First-principles data

| Compound | Space group | System | Method | Remark | Result | experiment |
|---|---|---|---|---|---|---|
| PtTe (10-10) surface | P63/mmc, hexagonal | film 11.0 angstroms in thickness | PET-OMat-S (machine-learned potential) | - | surface formation energy 0.31 J/m2 | - |
| HgRb6S4 | P63mc, hexagonal | P substituting for S (8-fold site), 1 of 16 replaced | DFT (PBEsol) | - | theoretical largest energy gap near the Fermi level 0.956 eV; theoretical energy separation between the highest filled and lowest empty states 0.059 eV | - |
| ScLa3Mg4 | P4/mmm, tetragonal | neutral antisite La on the Mg sublattice (9-fold site), 32-atom supercell | DFT (PBEsol) | - | density of states within about 0.4 eV of the Fermi energy 1.077 states/eV per atom | - |
| Y5HfP6 | C2/m | S substituting for P (site 1 of 2), 1 in 18 | DFT (PBEsol) | doubtful: the average over energy may be far from the value at the Fermi level itself, and can even change the other way | density of states within about 0.4 eV of the Fermi energy 0.209 states/eV per atom | - |
| Sc2C | P-3m1, trigonal | - | r2SCAN meta-GGA | - | a 3.323 Å; lattice parameter c 5.661 Å; ρ 3.127 g cm⁻³; mean nearest-neighbour distance 2.279 Å; shortest interatomic contact 2.279 Å | - |
| FeVTa2 | P4/mmm, tetragonal | - | DFT (PBEsol) | - | min. optical phonon freq. at Γ (imag. as negative) 106.7 cm⁻¹ | - |
| AlBa2 (10-10) surface | P-62m, hexagonal | film 22.7 angstroms in thickness | r2SCAN+SOC | - | density of states within about 0.2 eV of the Fermi energy 1.038 states/eV per atom | - |
| CuYS2 (1 0 0) surface | Pnma, orthorhombic | film 13.3 angstroms in thickness | DFT (PBEsol) | - | ionisation energy 5.45 eV | - |
| ZrCo2Si2 | I4/mmm, tetragonal | As substituting for Si, 1 of 10 replaced | HSE06 hybrid DFT | - | density of states within about 0.4 eV of the Fermi energy 0.302 states/eV per atom | - |
| MgMo4Ir5 | P4/mmm | (110) surface, 3.9 Å film | HSE06 hybrid DFT | - | electron work function 4.58 eV | - |
| Al5GaSi6P6 | Cm | - | DFT (PBEsol) | - | volume 20.3 Å³/atom | - |
| Ta3B2 | P4/mbm | - | DFT-LDA | - | density of states within about 0.4 eV of the Fermi energy 0.288 states/eV per atom | - |
| Cr3W2V (1 1 0) surface | P4/mmm, tetragonal | film 6.3 angstroms in thickness | HSE06 hybrid DFT | - | electron work function 4.92 eV | - |
| FeSr2BaO5 | - | film, in (010) orientation,, approximately 12 Å thick, indexed in the ordered unit cell, with S on the outermost O sites | HSE06 hybrid DFT | - | net magnetic moment μ 0.56 μB/atom | - |
| RuTaHf2 | P4/mmm, tetragonal | - | DFT (PBEsol) | without LO-TO splitting | ω_max(Γ) 179 cm⁻¹ | - |
| AlFeGe (0 0 1) surface | P4/nmm, tetragonal | film 10.9 angstroms in thickness | rev-vdW-DF2 | - | electron work function 4.25 eV | - |
| Nb2TaC3 | C2/m, monoclinic | - | DFT (PBEsol) | - | density of states within about 0.4 eV of the Fermi energy 0.334 states/eV per atom | - |
| SmRbC2O6 | C2/c, monoclinic | - | r2SCAN+SOC | - | theoretical energy band gap 0.88 eV | - |
| Cs2K2HgAs2 | R-3m | neutral As vacancy, 28-atom cell | BLYP | doubtful | M_tot per cell 0.000 Bohr magnetons; maximum local spin moment 0.000 Bohr magnetons | - |
| Sc5Sb4Bi | Immm | Sn substituting for Sb (site 2 of 2), 25% Sn | MS-PBEl | - | density of states within about 0.4 eV of the Fermi energy 0.323 states/eV per atom | - |
| PdLaSi | P213, cubic | - | DFT (PBEsol) | - | isotropic Poisson ratio (VRH) 0.398 | - |
| Ga3Pd2Mg2 | C2/m, monoclinic | - | r2SCAN meta-GGA | - | a 9.307 Å; b-axis lattice constant 4.096 Å; lattice parameter c 6.661 Å; ρ 6.585 g cm⁻³; mean nearest-neighbour distance 2.577 Å; lattice parameter β (conventional cell) 110.8 degrees | - |
| AgScTe2 (0 0 1) surface | P-421m, tetragonal | film 13.7 angstroms in thickness | DFT-LDA | - | ionisation energy 5.31 eV | - |
| PtNaRbF6 | P312, trigonal | neutral interstitial H, 27-site supercell, all Δμ = 0 relative to the elemental phases | r2SCAN meta-GGA | - | energy of formation 0.13 eV | - |
| RbHS (1 0 0) surface | Cmcm, orthorhombic | film 7.3 angstroms in thickness | r2SCAN meta-GGA | - | surface formation energy 0.20 J/m2 | - |
| AgAu2Mg2 | P4/mbm, tetragonal | - | r2SCAN meta-GGA | doubtful | density of states within about 0.4 eV of the Fermi energy 0.272 states/eV per atom | - |
| ZrNi2Sn | P63/mmc | (10-10) surface, 7.3 Å film | HSEsol | - | electron work function 3.84 eV | - |
| Ti3Sb | Pm-3m, cubic | - | DFT (PBEsol) | - | heat of formation -0.40 eV per atom | - |
| In2PdMg5 | I4/mmm, tetragonal | - | DFT (PBEsol) | - | bulk elastic modulus 58 GPa | - |
| ordered WS0.25Te1.75 | Pm, monoclinic | - | r2SCAN+rVV10 | - | a 6.038 Å; b-axis lattice constant 3.488 Å; lattice parameter c 14.14 Å | - |
| Zn2Ir3 (10-11) surface | R-3m, rhombohedral | film 4.7 angstroms in thickness | SOGGA | - | density of states within about 0.2 eV of the Fermi energy 1.334 states/eV per atom | - |
| ordered GaP0.4Sb0.6 (1 0 0) surface | Imm2, orthorhombic | film 8.3 angstroms in thickness | HSE06 hybrid DFT | - | theoretical energy band gap 1.46 eV | GaP0.4Sb0.6 (alloy, zinc blende, F-43m): band gap 1.04 eV (film, 300 K, spectroscopic ellipsometry) |